Simulation summary

Within PBEsol, trigonal GaAlN₂ (#156) ((0001) in-plane biaxial strain of +3%, no out-of-plane cell relaxation) (remark: without LO-TO splitting) is found to have a highest-frequency Γ mode without LO–TO splitting of 660 cm-1.
Within r²SCAN, HfMo2 (Fd-3m) (remark: without LO-TO splitting) is found to have a highest-frequency Γ mode without LO–TO splitting of 334 cm-1.
Within PBEsol, chalcopyrite CuGaSe₂ (+0.8% isotropic strain within the (001) plane) (remark: without LO-TO splitting) is found to have a highest-frequency Γ mode without LO–TO splitting of 240 cm-1. As measured, unstrained CuGaSe2 (I-42d) has a highest zone-centre phonon of 257 cm⁻¹ (polarised infrared reflectivity).
Within PET-OMat-S (machine-learned potential), In3Ga2AlP6 (C2) (on the lattice of In3Ga2AlAs6) (remark: without LO-TO splitting) is found to have a highest-frequency Γ mode without LO–TO splitting of 328 cm-1.
Within PBE, cubic CaSO₄ (#216) (remark: without LO-TO splitting) is found to have a highest-frequency Γ mode without LO–TO splitting of 1058 cm-1. Experiment gives CaSO4 (Cmcm) a highest zone-centre phonon of 1160 cm⁻¹ (Raman).
hexagonal-diamond Ge (P63/mmc) (+3.6% biaxial strain in the (10-10) plane, other dimensions held) was studied in Tersoff (force field) (remark: without LO-TO splitting), where its highest-frequency Γ mode without LO–TO splitting equals 310 cm-1. In the lab, unstrained Ge (4-layer polytype, P63/mmc) shows a highest zone-centre phonon of 299 cm⁻¹ (powder, Raman).
Within PET-OMAD-S (machine-learned potential), an isolated sheet of Hg₂PBr (remark: without LO-TO splitting) is found to have a highest-frequency Γ mode without LO–TO splitting of 289 cm-1.
An isolated sheet of NiCl₂ was studied in PBE+U (remark: without LO-TO splitting), where its highest-frequency Γ mode without LO–TO splitting equals 286 cm-1.